PBEsol predicts that Sc3AlN4 (P2/c) has an atomic volume of 10.5 Å3/atom.
MACE-MPA-0 (machine-learned potential) predicts that ZrVS4 (Pc) has an atomic volume of 18.2 Å3/atom.
Experiment gives YTaO4 (P2/c) a volume of 12.21 Å³/atom (diffraction). PBE gives M'-YTaO4 an atomic volume of 12.5 Å3/atom.
PBE gives Na3Cl2I (P-3m1) an atomic volume of 26.7 Å3/atom.
r2SCAN+rVV10 gives SnCuO2 (Cm) an atomic volume of 14.1 Å3/atom.
PBE gives CdZnSiS4 (Imma) an atomic volume of 19.9 Å3/atom.
In the lab, BiSbO4 (C2/c) shows a volume of 12.86 Å³/atom (293 K, diffraction). PBE gives BiSbO4 (Cmmm) an atomic volume of 14.8 Å3/atom.
PET-OMAD-S (machine-learned potential) gives Li3VS4 (P-43m) an atomic volume of 25.6 Å3/atom.
PBEsol predicts that AlIn5Ga2N6As2 (Imm2) has an atomic volume of 16.4 Å3/atom.
PET-OMAD-S+D3(BJ) (machine-learned potential) predicts that BiSb3Se2Te2S2 (Cm) has an atomic volume of 26.4 Å3/atom.
MACE-MPA-0 (machine-learned potential) gives NbTi3O8 (C2/m) an atomic volume of 11.2 Å3/atom.
PBEsol gives Na4SrCaV8O24 (P422) an atomic volume of 14.3 Å3/atom.